Simulation summary

r2SCAN+rVV10 gives monoclinic CoLiPO4 (space group C2/c, monoclinic) a largest spin moment on one atom of 2.650 μB. When CoLiPO4 (olivine, Pnma) is measured, the ordered moment is 3.35 μB (for Co).

PBEsol predicts that Cs2ScCoBr6 (space group P-3m1) has a largest spin moment on one atom of 1.846 μB.

r2SCAN+rVV10 predicts that a Mo atom occupying an Al lattice site in normal spinel Al2MgO4 (substitution level 1/16) (remark: doubtful: differences from other cells or methods may come from unequal k-meshes, smearings or other settings) has a largest spin moment on one atom of 1.909 μB.

MS-B86bl predicts that triclinic FeZnPO5 (space group P-1, triclinic) has a largest spin moment on one atom of 4.042 μB.

PBEsol predicts that the (100) surface of Rb2NiCl5 (space group I4mm) (7.0 Å film) has a largest spin moment on one atom of 0.645 μB.

WC predicts that a cubic MnCs2Cl6(110) slab (space group Fm-3m, cubic) (14.3-Å-thick slab) has a largest spin moment on one atom of 2.927 μB.

PBEsol predicts that tetragonal MoCs2OCl5 (space group I4mm, tetragonal) has a largest spin moment on one atom of 0.443 μB.

AM05+U gives monoclinic CoCu2SiO5 (space group C2/m, monoclinic) a largest spin moment on one atom of 2.710 μB.

HSE06 predicts that monoclinic Ru2Ag3LiO6 (space group C2/m, monoclinic) has a largest spin moment on one atom of 1.370 μB.

HSE06 predicts that orthorhombic HfMnMgSe4 (space group Imma, orthorhombic) has a largest spin moment on one atom of 4.515 μB.

r2SCAN+D3(BJ)-ATM predicts that monoclinic CuC4N2H4Cl2 (space group C2/m, monoclinic) has a largest spin moment on one atom of 0.608 μB.

HSE06 predicts that a rhombohedral NiGeO3(11-20) slab (space group R-3, rhombohedral) (7.4-Å-thick slab) has a largest spin moment on one atom of 1.746 μB.

HSE06+D3(BJ) gives a sheet of VPtS4 (space group C2/m) (2 layers) a largest spin moment on one atom of 1.230 μB.

HSE06 gives a tetragonal VCs2Cl4Br2(101) slab (space group I4/mmm, tetragonal) (11.9-Å-thick slab) a largest spin moment on one atom of 1.009 μB.

WC predicts that a neutral Ga-on-P antisite (next to 4 Ga) in trigonal Al3Ga2InP6 (space group P3m1, trigonal) (calculated in a cell of 48 atoms) has a largest spin moment on one atom of 0.000 μB.

r2SCAN predicts that monoclinic CrVCl4I2 (space group C2/m, monoclinic) (remark: not the ground state) has a largest spin moment on one atom of 2.858 μB.

AK13 gives rhombohedral MnCN2 (space group R-3m, rhombohedral) a largest spin moment on one atom of 4.553 μB.

r2SCAN predicts that triclinic NiSe2V2O10 (space group P-1, triclinic) has a largest spin moment on one atom of 1.659 μB.

r2SCAN gives a Hg atom occupying a Cd lattice site in cubic CdNi4Pr (space group F-43m, cubic) (substitution level 1/4) a largest spin moment on one atom of 1.875 μB.

HSE06 predicts that rhombohedral PtFe3N (space group R-3m, rhombohedral) has a largest spin moment on one atom of 2.964 μB.

HISS predicts that InMnF3 (space group Ama2) (remark: not the ground state) has a largest spin moment on one atom of 4.305 μB.

r2SCAN+rVV10 gives monoclinic AuCuF5 (space group C2/c, monoclinic) a largest spin moment on one atom of 0.772 μB.

r2SCAN predicts that the (001) surface of NaFeGe2O6 (space group C2/c) (5.3 Å film) (remark: not the ground state) has a largest spin moment on one atom of 3.867 μB.

HSE06 predicts that an As atom occupying a Te lattice site in cubic HgRbCsTe (space group F-43m, cubic) (substitution level 1/8) (remark: doubtful: differences from other cells or methods may come from unequal k-meshes, smearings or other settings) has a largest spin moment on one atom of 0.337 μB.